trigonal Ta3Te8V (P3m1) by PBE+D3(BJ) → density 8.954 g/cm³, mean distance to the nearest neighbour 2.760 Å, lattice constant a 3.627 Å, lattice constant c 26.29 Å, mean distance from the Te site to its 3 nearest neighbours 2.761 Å
tetragonal O4TmV (I41/amd), -1% uniaxial strain along [110] by PET-OMat-S (machine-learned potential) → volume 13.3 Å³/atom; vs lab value: unstrained O4TmV (I41/amd): volume = 12.66 Å³/atom (diffraction)
trigonal C3GeSn4 (P3m1) by DFT (LDA) → density of states within about 0.2 eV of the Fermi level 0.230 states/eV per atom
rhombohedral Pb6S7Sn (R-3) by DFT-PBE → theoretical smallest direct gap 0.416 eV